Simulation summary

Crystal, Symmetry, System, Method, Vacuum work function [eV], measured
Pd-Ni compound PdNi, R-3m, "(10-10) surface, 5.4 Å slab", DFT-LDA, 4.98, -
PtNiSi (platinum nickel silicide), I-4m2, "(100) surface, 3.9 Å slab", DFT (r2SCAN), 5.21, -
ZrNbCN(110), P4/mmm, 9.0 Å slab, DFT (PBE), 2.95, -
Sr-Pd-Pb compound Sr4PdPb, Pmn21, "(100) surface, 10.7 Å slab", DFT (r2SCAN), 2.58, -
pyrite-type palladium diarsenide(001), -, 12.0 Å slab, DFT (PBEsol), 4.97, -
Rh-Co-Ni compound Rh2Co4Ni, Imm2, "(100) surface, 6.5 Å slab", DFT (PBE), 4.48, -
nickel monosilicide, -, "(100) thin film, with a thickness of about 10 Å", DFT (PBE), 4.82, -
fcc lanthanum metal(001), Fm-3m, 7.7 Å slab, r2SCAN+D3(BJ), 2.77, "La (α, hexagonal, P63/mmc): work function = 3.5 eV"
1T-TaS2, P-3m1, "sheet, 2 layers", DFT-LDA, 5.36, TaS2 (P-3m1): work function = 5.2 eV
Rh-Cu-Al compound Rh2Cu3Al5, Cm, "(010) surface, 6.1 Å slab", DFT (r2SCAN), 4.60, -
ordered In0.8Ga0.2Te(100), C2/m, 12.4 Å slab, DFT (r2SCAN), 4.38, -
tetragonal tungsten silicide(001), I4/mmm, 7.8 Å slab, DFT (PBE), 4.53, WSi2 (I4/mmm): work function = 4.7 eV (300 K)